Computed values

When RuB in P63/mmc is calculated with DFT-r2SCAN, the enthalpy of formation is -0.29 eV atom⁻¹. We ran r2SCAN+U on FeClF2 in P42/mnm and found that its enthalpy of formation is -2.07 eV atom⁻¹. We ran r2SCAN+U on CsFeSi$_2$O$_6$ in P1 and found that its enthalpy of formation is -2.60 eV atom⁻¹. When TlLuF$_6$ in Amm2 is calculated with optB86b-vdW, the magnetization M is 0.00 μB per atom. We ran DFT-r2SCAN on LaMnAl in P4/nmm and found that its density is 4.93 g/cm3, its decomposition energy (negative if stable) is 32 meV per atom, its cohesive energy per atom is 3.87 eV atom⁻¹ and its N(E$_F$) is 0.41 per eV per atom. When K$_2$NbVCl$_6$ in C2/m is calculated with r2SCAN+U+rVV10, the density is 2.90 g/cm3 and the decomposition energy (negative if stable) is 98 meV per atom. We ran DD-RSH-CAM with spin-orbit coupling on ordered Ba$_2$Mg$_{0.5}$Hg$_{0.5}$P$_2$ in Cm and found that its computed DD-RSH-CAM minimum direct gap minus fundamental gap is 0.00 eV. When AgBi2FeS5 in P2/m is calculated with DFT-r2SCAN, the volume is 24.5 Å3/atom. When NaOsF6 in Fm-3m is calculated with DFT-r2SCAN, the maximum local moment m$_{max}$ is 1.41 Bohr magnetons, the saturation magnetisation μ_0M_s is 0.00 T and the ferromagnetic stabilization energy relative to the lowest competing magnetic order is -2 meV per magnetic atom. We ran r2SCAN+rVV10 on TlBr$_2$ in I4$_1$/a and found that its volume is 35.2 Å3/atom. In the lab, TlBr2 (Pnna) shows a volume of 36.14 Å³/atom (diffraction). We ran DFT-r2SCAN on RbPdAuCl4 in P21/c and found that its density is 4.40 g/cm3, its decomposition energy (negative if stable) is 59 meV per atom and its cohesive energy per atom is 2.93 eV atom⁻¹. When Cs$_2$NaLaAs$_2$ in P3m1 is calculated with DFT-r2SCAN, the volume is 43.0 Å3/atom. We ran HSEsol on Pb$_3$S$_2$I$_2$ in C2/m and found that its computed E$_g$ is 1.85 eV. When Ca$_4$BiBr$_5$ in C2/m is calculated with DD-r2SCANH with spin-orbit coupling, the lowest direct band-to-band transition energy minus band gap in DD-r2SCANH is 0.05 eV. When AlF3 in C2/c is calculated with DFT-HSE06, the magnetization M is 0.00 μB per atom. When Ni$_6$Fe$_3$Se$_4$S$_4$ in R3m is calculated with DFT-PBE, the magnetization M is 0.00 μB per atom. We ran DFT-PBE on Li$_5$MnO$_3$ in C2/m and found that its enthalpy of formation is -1.55 eV atom⁻¹. We ran DFT-PBE on Tb$_2$Mg in I4/mmm and found that its compression modulus is 40 GPa. We ran DFT-r2SCAN on potassium metaarsenite (KAsO$_2$) in Pbcm and found that its volume is 18.0 Å3/atom. Experiment gives it a volume of 18.03 Å³/atom (diffraction). We ran DFT-r2SCAN on Na$_5$Fe$_6$Ge$_2$As$_4$ in Cm and found that its volume is 19.8 Å3/atom. When Ca$_3$In in Fm$\bar{3}$m is calculated with DFT-PBE, the magnetization M is 0.00 μB per atom. We ran DFT-r2SCAN on Cs$_2$NaIrF$_6$ in Fm$\bar{3}$m and found that its density is 5.90 g/cm3, its decomposition energy (negative if stable) is -16 meV per atom and its cohesive energy per atom is 4.03 eV atom⁻¹. We ran DFT-r2SCAN on LiCu3S2 in P21 and found that its volume is 17.6 Å3/atom. When Rb2PtAs2S6 in P-3 is calculated with r2SCAN+rVV10, the density is 4.32 g/cm3, the decomposition energy (negative if stable) is 5 meV per atom and the cohesive energy per atom is 3.62 eV atom⁻¹.